formula; symmetry; system; experiment; theory; remark; result
Na3Ba3AsSb2; P-62m; -; -; rVV10; -; atomic volume 34.2 Å3/atom
BaCaPH; P63mc; -; -; TASK; doubtful; mh* (harmonic average over directions) 1.934 m0
PdNi2Ga; P4/mmm; under biaxial strain of +0.8% in the (110) plane; -; r²SCAN; -; total magnetic moment per atom 0.23 μ_B/atom
SrPb2Bi; P4/mmm; under biaxial strain of -0.8% in the (110) plane; -; PBEsol; -; atomic volume 30.3 Å3/atom
ordered Hf1.5Zr0.5Sn; P-4m2; under biaxial strain of -1.5% in the (001) plane; -; HSE12s; -; atomic volume 22.2 Å3/atom
ScRuGa; Imma; -; -; PET-OMat-S (machine-learned potential); -; "isotropic shear modulus μ (Hill approximation) 48.10 GPa; VRH Young's modulus 128.6 GPa; Poisson's ratio (Voigt–Reuss–Hill average) 0.337; polycrystalline longitudinal elastic wave velocity vl 5.243 km/s; polycrystalline transverse sound velocity 2.599 km/s; Debye temperature from elastic constants 339.3 K"
CaCdPH; R-3m; -; -; SOGGA11; -; calculated bandgap energy 1.05 eV
Nb3VP4; P3m1; -; -; HSE06; -; ΔHf -0.86 eV atom⁻¹
BaSr3H4N4; Imm2; -; -; PBEsol; -; bulk modulus 46 GPa
Ca3Zn3BiAs2H3; R3; -; -; r²SCAN; -; static k value 20.3
Hf3NbN3; R3m; -; -; SevenNet-0 (machine-learned potential); -; bulk modulus 202 GPa
MgHgSe2; P-4m2; +1.2% biaxial strain in the (001) plane; -; PBEsol; -; atomic volume 27.6 Å3/atom
Cd2Zn2STe3; Amm2; -; -; r²SCAN; -; ΔHf -0.60 eV atom⁻¹
CsPbSb; P63mc; -; -; PET-MAD-S 1.6+D3(BJ) (machine-learned potential); -; atomic volume 42.7 Å3/atom
Hf4TaNbC6; C2/m; -; -; r²SCAN; -; lowest zone-center optical phonon frequency (negative if imaginary) 104.5 cm⁻¹
SrBiBO4; C2/m; -; -; PBEsol; -; static k value 34.8
Zn2Sn2Se3Te; Cm; -; -; LDA; -; atomic volume 25.3 Å3/atom
TaGa; Cmcm; -; -; WC; -; "D(E) averaged from about 0.2 eV below to about 0.2 eV above EF 0.230 states/eV per atom; ⟨vF⟩ 4.952 10⁵ m/s"
ε-dititanium nitride; -; -; volume 12.37 Å³/atom (diffraction); HISS; -; atomic volume 11.9 Å3/atom
Ge3Si; P-4m2; +3% uniaxial strain along [001], other dimensions held; -; HSE06; -; calculated lowest direct bandgap 1.232 eV
Ga7As3Sb4; R3m; -; -; PBEsol; -; "elastic stiffness coefficient c44 30.62 GPa; Poisson's ratio (Voigt–Reuss–Hill average) 0.256; Vickers hardness HV from an empirical formula 5.046 GPa; polycrystalline longitudinal elastic wave velocity vl 4.312 km/s; polycrystalline transverse sound velocity 2.471 km/s; Debye temperature from elastic constants 275.9 K"
Ni2CuAl; Pmmm; -; -; r²SCAN; -; "λe-ph 0.140; electron mean free path at 300 K 20.81 nm"
ScHfIr2; Fm-3m; -; -; HSE06; -; atomic volume 17.0 Å3/atom
Mg2Cu3S4Te; R3m; under uniaxial strain of +1.5% in the [0001] direction; -; PBEsol; -; "D(E) averaged from about 0.2 eV below to about 0.2 eV above EF 0.604 states/eV per atom; elastic strain energy 1.158 meV per atom; stress along the uniaxial loading direction (positive for tension) 1.309 GPa"